Simulation summary

| Crystal | Space group | expt. | Functional | Remark | Result |
|---|---|---|---|---|---|
| ScAlSe3 | R3m, rhombohedral | - | HSE06 | - | calculated least direct gap 2.10 eV; calculated band gap with spin-orbit coupling 1.95 eV; density 4.03 g/cm³; energy above competing phases 44 meV/atom |
| MgZnGe2As4 | C2, monoclinic | - | HSE06 | - | calculated least direct gap 1.31 eV |
| Be2SiAs2Te | I-4m2 | - | HSE06 | - | calculated least direct gap 1.62 eV; calculated band gap with spin-orbit coupling 1.25 eV |
| YAgO2 | P2/c, monoclinic | - | HSE06 | - | calculated least direct gap 3.06 eV; density 5.98 g/cm³; energy above competing phases 60 meV/atom |
| LiCaAlBi2 | P2/m, monoclinic | - | HSE06 | - | calculated least direct gap 0.13 eV; density 5.88 g/cm³ |
| YTa3O6 | P-62m, hexagonal | - | HSE06 | - | calculated least direct gap 2.59 eV; calculated band gap with spin-orbit coupling 1.98 eV |
| Ba6SrCa2Al6O18 | R-3m, rhombohedral | - | HSE06 | - | calculated least direct gap 5.34 eV |
| YCo3O6 | C2/m, monoclinic | - | HSE06 | - | calculated least direct gap 4.26 eV |
| Bi2FeCrO6 | P21 | Bi2FeCrO6 (alloy, R3c): band gap 2.7 eV (film, optical transmission) | r²SCAN | - | calculated least direct gap 1.31 eV |
| TeO2 | P2_12_12_1, orthorhombic | TeO2 (alpha-TeO2 (paratellurite), P41212): smallest direct gap 3.79 eV (powder, diffuse reflectance spectroscopy) | HSE06 | - | calculated least direct gap 4.44 eV |
| MoTeO2F6 | Cm | - | HSE06 | - | calculated least direct gap 5.13 eV; calculated band gap with spin-orbit coupling 4.37 eV |
| PbRh2O4 | P2_1/m, monoclinic | - | HSE06 | - | calculated least direct gap 2.34 eV |
| CsEr2TaW2O12 | C2/c, monoclinic | - | PBE0 | 4f levels left out | calculated least direct gap 6.59 eV |
| CsScIBr3 | P21/c | - | HSE06 | - | calculated least direct gap 4.18 eV; calculated band gap with spin-orbit coupling 4.00 eV; density 3.43 g/cm³; energy above competing phases 21 meV/atom |
| InAl3As4 | I-42m, tetragonal | - | HSE06 | - | calculated least direct gap 2.17 eV |
| Cs2Hg2Cd4Te7 | P4_2nm, tetragonal | - | HSE06 | - | calculated least direct gap 1.76 eV; calculated band gap with spin-orbit coupling 1.54 eV; density 5.84 g/cm³; energy above competing phases 15 meV/atom |